First-principles data

[PBEsol] TlCu4S3 in P4/mmm: formation enthalpy = -0.25 eV/atom
[r²SCAN] Hf2SnGeO8 in Cmmm, +1.5% (010) biaxial strain, out-of-plane dimension fixed: mh* (harmonic average over directions) = 1.763 mₑ
[PBEsol] AlGa2N3 in P3m1: bulk modulus B = 193 GPa
[PET-OMAD-S (machine-learned potential)] MgCuPCl in Pmm2: atomic volume = 20.9 Å³ per atom
[HSE06@PBE] GeSi2O6 in C222, -0.5% biaxial strain in the (001) plane: computed Eg^dir = 6.452 eV
[GW (G0W0@LDA)] ZrPtS4 in P2/m, [010]–[001] shear strain: +2.25%: computed VBM–CBM gap = 1.20 eV
[PBE] KSrHfBiO6 in F-43m, ε_biax = -0.75% in the (111) plane: strain energy = 1.397 meV atom⁻¹, ⟨σ∥⟩ (tension positive) = -1.865 GPa
[RPBE] rock salt PbSe: atomic volume = 31.1 Å³ per atom; vs experiment: volume = 28.71 Å³/atom (diffraction)
[non-SCC DFTB (tight binding)] alpha-quartz SiO2, +2% (0001) biaxial strain, out-of-plane dimension fixed: strain energy = 2.226 meV atom⁻¹, ⟨σ∥⟩ (tension positive) = 1.400 GPa
[PET-MAD-S 1.6 (machine-learned potential)] rock-salt TiN in Fm-3m, +1% biaxial strain in the (001) plane: atomic volume = 9.7 Å³ per atom; vs experiment: unstrained TiN (Fm-3m): volume = 9.49 Å³/atom (diffraction)
[LDA] ScCl3 in R-3: atomic volume = 23.4 Å³ per atom; vs experiment: volume = 26.11 Å³/atom (293 K, diffraction)
[PBE] alpha-CaF2: total (electronic + ionic) dielectric constant = 8.6; vs experiment: static permittivity = 6.92 (fluorite, static or low frequency)
[HSE06@PBE] orthorhombic SiSe2 in Ibam, ε_biax = -1.5% in the (100) plane: computed VBM–CBM gap = 2.56 eV; vs experiment: unstrained SiSe2 (phase not stated): band gap = 2.4 eV
[PBE] ZrTiN2 in R-3m: DOS within ~0.2 eV of EF = 0.407 states/eV per atom, average Fermi velocity = 6.579 10⁵ m/s
[LDA] MgHgSeTe in Pmm2: atomic volume = 30.1 Å³ per atom
[PET-MAD-S 1.6 (machine-learned potential)] CuSiN2 in P-6m2 (remark: doubtful: it includes the strain energy of another functional's geometry): formation enthalpy = 0.43 eV/atom